2H-AgGaO2 in P63/mmc by DFT (r2SCAN) -> volume 12 Å³ per atom [lab value: AgGaO2 (Pna21): volume 13.59 Å³/atom (293 K, diffraction)]
MgCdSn2Sb4 in I-4 by hybrid DFT (HSE06) -> volume 35 Å³ per atom
tetragonal LiAu2SbS4 in I-4, no. 82 by DFT (PBEsol) -> volume 22 Å³ per atom
tetragonal BeMgSi2As4 in I-42m, no. 121 by PET-OMAD-S (machine-learned potential) -> volume 21 Å³ per atom
MgCdO2 in Pmmn by SCAN -> volume 11 Å³ per atom
cubic thallium vanadium fluoride (Tl2VF6) in Fm-3m, no. 225 by DFT (r2SCAN) -> volume 17 Å³ per atom
PtNiCuRu in Pmmm by vdW-DF3-opt1 -> volume 13 Å³ per atom
rhombohedral ordered Mg0.25Cd0.5Zn0.25Se in R3m, no. 160 by hybrid DFT (HSE06) -> volume 27 Å³ per atom
trigonal cupric oxide in P3m1, no. 156 by BEEF-vdW -> volume 12 Å³ per atom [lab value: CuO (C2/c): volume 9.85 Å³/atom (diffraction)]
trigonal GeZr2S3Se3 in P3m1, no. 156 by r2SCAN+rVV10 -> volume 23 Å³ per atom
K3Ta2NbO9 in P-3m1 by MACE-MPA-0 (machine-learned potential) -> volume 13 Å³ per atom
cubic intermetallic CaLaPdZn in F-43m, no. 216 by hybrid DFT (HSE06) -> volume 25 Å³ per atom
rhombohedral RbLi2SbBr6 in R-3, no. 148, +0.8% biaxial strain parallel to (0001) by vdW-DF-cx -> volume 33 Å³ per atom
tetragonal LaPdGe2Sn in I4mm, no. 107 by DFT-LDA -> volume 21 Å³ per atom
monoclinic yttrium lutetium oxide (YLu3O8) in Cm, no. 8 by MACE-MPA-0 (machine-learned potential) -> volume 12 Å³ per atom
tetragonal Zn4O3S in I-42m, no. 121, at 12 gigapascals by PET-OMAD-S (machine-learned potential) -> volume 12 Å³ per atom
tetragonal intermetallic CoPt4Ni in P4/mmm, no. 123 by DFT (PBEsol) -> volume 14 Å³ per atom
BaIrGe in P4/nmm, -1.5% biaxial strain in the (001) plane by DFT (r2SCAN) -> volume 29 Å³ per atom
In5Zn in Cmmm by DFT (r2SCAN) -> volume 24 Å³ per atom
trigonal SrHfP2O8 in P-3, no. 147 by BLYP -> volume 15 Å³ per atom
Lu2VAsO8 in I-4m2 by r2SCAN+D3(BJ)-ATM -> volume 13 Å³ per atom
trigonal SrTiP2O8 in P-3, no. 147 by DFT (PBEsol) -> volume 13 Å³ per atom [lab value: SrTiP2O8 (C2/c): volume 12.90 Å³/atom (293 K, diffraction)]
rhombohedral In3Al2P3N2 in R3m, no. 160 by PET-OMat-S+D3(BJ) (machine-learned potential) -> volume 19 Å³ per atom
hexagonal scandium titanium boride (ScTiB4) in P6/mmm, no. 191 by rev-vdW-DF2 -> volume 9 Å³ per atom